Computed values

Calculations on chromium dibromide (C2/m) with DFT-LDA (remark: not the ground state; doubtful: it relaxed to a cell whose proportions differ from the given one's by over 8%; without LO-TO splitting) yield a maximum zone-center phonon frequency (no LO-TO splitting) of 256 1/cm. With DFT (PBEsol), we obtain for β-carborundum (remark: without LO-TO splitting) a maximum zone-center phonon frequency (no LO-TO splitting) of 786 1/cm. In the lab, it shows a highest zone-centre phonon of 797.5 cm⁻¹ (3C (zinc blende), 292 K, FTIR reflectance). With DFT (PBEsol), we obtain for ordered In0.8Ga0.2P (R3m) (remark: without LO-TO splitting) a maximum zone-center phonon frequency (no LO-TO splitting) of 357 1/cm. With PET-OMAD-S (machine-learned potential), we obtain for ordered HgSe0.25Te0.75 (R-3m) (remark: without LO-TO splitting) a maximum zone-center phonon frequency (no LO-TO splitting) of 118 1/cm. Calculations on potarite (PdHg) (P4/mmm) with r2SCAN meta-GGA (remark: without LO-TO splitting) yield a maximum zone-center phonon frequency (no LO-TO splitting) of 154 1/cm. With DFT (PBEsol), we obtain for hafnium orthosilicate (P-6m2) (+1% biaxial strain parallel to (10-10)) (remark: without LO-TO splitting) a maximum zone-center phonon frequency (no LO-TO splitting) of 1150 1/cm. In the lab, unstrained HfSiO4 (I41/amd) shows a highest zone-centre phonon of 1018 cm⁻¹ (Raman spectroscopy). Calculations on ordered Ge0.5Sn0.5O2 (Cmmm) (+1.5% uniaxial deformation along [010]) with DFT-LDA (remark: without LO-TO splitting) yield a maximum zone-center phonon frequency (no LO-TO splitting) of 774 1/cm. Calculations on ordered TaAs0.5P0.5 (Imm2) (+4.5% uniaxial deformation along [010]) with DFT (PBE) (remark: without LO-TO splitting) yield a maximum zone-center phonon frequency (no LO-TO splitting) of 376 1/cm. Calculations on wurtzite Si0.5Ge0.5 (uniaxial [11-20] strain of +2.4%, laterally clamped) with DFT (PBEsol) (remark: without LO-TO splitting) yield a maximum zone-center phonon frequency (no LO-TO splitting) of 397 1/cm. In the lab, Si0.5Ge0.5 (diamond-type random alloy, Fd-3m) shows a highest zone-centre phonon of 490 cm⁻¹ (film, 300 K, Raman scattering). Calculations on ordered Sc0.5In0.5N (R-3m) (uniaxial [1-100] strain of +2.4%, laterally clamped) with PET-MAD-S 1.6+D3(BJ) (machine-learned potential) (remark: without LO-TO splitting) yield a maximum zone-center phonon frequency (no LO-TO splitting) of 597 1/cm. With PET-OMat-S+D3(BJ) (machine-learned potential), we obtain for InGaAlSb3 (Cm) (remark: without LO-TO splitting) a maximum zone-center phonon frequency (no LO-TO splitting) of 321 1/cm. With DFT (PBE), we obtain for zinc-blende aluminium nitride (at a pressure of 3 GPa) (remark: without LO-TO splitting) a maximum zone-center phonon frequency (no LO-TO splitting) of 651 1/cm. Experiment gives AlN (F-43m) a highest zone-centre phonon of 646 cm⁻¹ (film, infrared spectroscopic ellipsometry). Calculations on HgZnSeTe (R3m) (uniaxial [0001] strain of -3%, laterally clamped) with Stillinger-Weber (force field) (remark: without LO-TO splitting) yield a maximum zone-center phonon frequency (no LO-TO splitting) of 298 1/cm. With DFT (PBEsol), we obtain for ScInO3 (R3c) (+1% biaxial strain parallel to (10-10)) (remark: without LO-TO splitting) a maximum zone-center phonon frequency (no LO-TO splitting) of 616 1/cm. With MACE-MPA-0 (machine-learned potential), we obtain for IrPtNi6Si8 (Pm) (remark: without LO-TO splitting) a maximum zone-center phonon frequency (no LO-TO splitting) of 395 1/cm. Calculations on hexagonal close-packed palladium with r2SCAN meta-GGA (remark: without LO-TO splitting) yield a maximum zone-center phonon frequency (no LO-TO splitting) of 213 1/cm.